Computed values

According to PBEsol, Fe7Co2 (P-3m1) ((0001) plane strained biaxially by +0.5%) has a lattice parameter a of 3.983 Å, a unit-cell parameter c of 7.255 Å, a ρ of 8.478 g/cm3, an average nearest-neighbor distance of 2.409 Å, a shortest Co–neighbor distance in the first coordination shell of 2.405 Å and a longest Co bond length in the first coordination shell of 2.437 Å. According to r2SCAN, Sr2CuZn2Sb3 (P6_3/mmc) (under 0.5 GPa pressure) has a lattice parameter a of 4.508 Å, a unit-cell parameter c of 24.19 Å, a ρ of 5.731 g/cm3 and an average nearest-neighbor distance of 2.835 Å. At the r2SCAN level, Co2Ni3Cu2Al7 (Amm2) ((010) plane strained biaxially by -2%) shows a lattice parameter a of 2.792 Å, a b-axis length of 4.121 Å, a unit-cell parameter c of 28.08 Å, a ρ of 6.269 g/cm3, an average nearest-neighbor distance of 2.423 Å and a shortest Al–neighbor distance in the first coordination shell of 2.384 Å. According to r2SCAN, ordered IrRh2Al1.5Ga1.5 (Pmmm) ([100] axis strained uniaxially by +2.4%) has a lattice parameter a of 3.069 Å, a b-axis length of 5.927 Å, a unit-cell parameter c of 8.908 Å, a ρ of 11.13 g/cm3, an average nearest-neighbor distance of 2.592 Å and a shortest Al–neighbor distance in the first coordination shell of 2.589 Å. At the r2SCAN level, Pt2In3 (P-3m1) ([0001] axis strained uniaxially by -4.5%) shows a lattice parameter a of 4.646 Å, a unit-cell parameter c of 5.334 Å, a ρ of 12.23 g/cm3, an average nearest-neighbor distance of 2.669 Å, a shortest Pt–neighbor distance in the first coordination shell of 2.634 Å and a longest Pt bond length in the first coordination shell of 3.160 Å. Measurements on unstrained Pt2In3 (D5_13, P-3m1) find a = 4.53, c = 5.51 Å. According to PBEsol, CrTe2 (Pnnm) (remark: not the ground state) has a lattice parameter a of 5.536 Å, a b-axis length of 6.515 Å, a unit-cell parameter c of 3.847 Å, a ρ of 7.352 g/cm3, an average nearest-neighbor distance of 2.625 Å and a shortest Cr–neighbor distance in the first coordination shell of 2.625 Å. At the PBEsol level, CdMn3Se2Te2 (R3m) (at 2 GPa) (remark: not the ground state) shows a lattice parameter a of 4.232 Å, a unit-cell parameter c of 41.65 Å, a ρ of 5.324 g/cm3, an average nearest-neighbor distance of 2.549 Å, a shortest Se–neighbor distance in the first coordination shell of 2.464 Å and a longest Se bond length in the first coordination shell of 2.605 Å. At the HSE06 level, MgAl2SnO6 (R3) shows a lattice parameter a of 5.004 Å, a unit-cell parameter c of 13.39 Å, a ρ of 5.028 g/cm3 and an average nearest-neighbor distance of 1.900 Å. According to PBEsol, PbB2Te4 (I422) has a lattice parameter a of 7.851 Å, a unit-cell parameter c of 6.009 Å, a ρ of 6.627 g/cm3 and an average nearest-neighbor distance of 2.432 Å. At the r2SCAN+D3(BJ) level, δ-TeSb2 (under 1 GPa pressure) shows a lattice parameter a of 4.290 Å, a unit-cell parameter c of 17.39 Å, a ρ of 6.668 g/cm3, an average nearest-neighbor distance of 2.976 Å and a mean first-shell distance at the Sb site of 2.991 Å. In experiments on TeSb2 (P-3m1) at ambient pressure, a = 4.25, c = 17.58 Å. At the PBEsol level, NiCu5 (Cmmm) (under 5 GPa pressure) shows a lattice parameter a of 3.533 Å, a b-axis length of 10.50 Å, a unit-cell parameter c of 3.503 Å, a ρ of 9.622 g/cm3 and an average nearest-neighbor distance of 2.469 Å. According to HSE06, ordered Cd0.8Hg0.2S0.8Te0.2 (Cm) ((001) plane strained biaxially by +1.6%) has a lattice parameter a of 14.35 Å, a b-axis length of 4.339 Å, a unit-cell parameter c of 10.40 Å, a ρ of 5.441 g/cm3, an average nearest-neighbor distance of 2.593 Å and a shortest S–neighbor distance in the first coordination shell of 2.560 Å. According to r2SCAN, In2Al5As4Sb3 (R3m) has a lattice parameter a of 4.246 Å, a unit-cell parameter c of 73.05 Å, a ρ of 4.498 g/cm3, an average nearest-neighbor distance of 2.541 Å, a shortest Sb–neighbor distance in the first coordination shell of 2.630 Å and a longest Sb bond length in the first coordination shell of 2.809 Å. At the PBEsol level, Fe3Sn2 (R-3m) shows a lattice parameter a of 5.248 Å, a unit-cell parameter c of 19.44 Å, a ρ of 8.703 g/cm3, an average nearest-neighbor distance of 2.570 Å, a shortest Fe–neighbor distance in the first coordination shell of 2.515 Å and a longest Fe bond length in the first coordination shell of 2.733 Å. In experiments on Fe3Sn2 (R-3m), a = 5.344, c = 19.845 Å (rhombohedral). At the PBEsol level, Pb4Zn3Se7 (R3m) (under 1 GPa pressure) shows a lattice parameter a of 4.008 Å, a unit-cell parameter c of 70.54 Å, a ρ of 8.007 g/cm3, an average nearest-neighbor distance of 2.812 Å, a shortest Pb–neighbor distance in the first coordination shell of 2.977 Å and a longest Pb bond length in the first coordination shell of 3.019 Å. According to r2SCAN, R-phase NiTi (P-3) ((0001) plane strained biaxially by +1%) has a lattice parameter a of 7.285 Å, a unit-cell parameter c of 5.255 Å, a ρ of 6.593 g/cm3, an average nearest-neighbor distance of 2.474 Å, a shortest Ni–neighbor distance in the first coordination shell of 2.394 Å and a longest Ni bond length in the first coordination shell of 3.046 Å. Experiment gives unstrained NiTi (P-3) a = 7.341, c = 5.27 Å (diffraction). Experiment gives unstrained NiTi (phase not stated) a density of 6.5 g/cm³ (shape-memory alloy).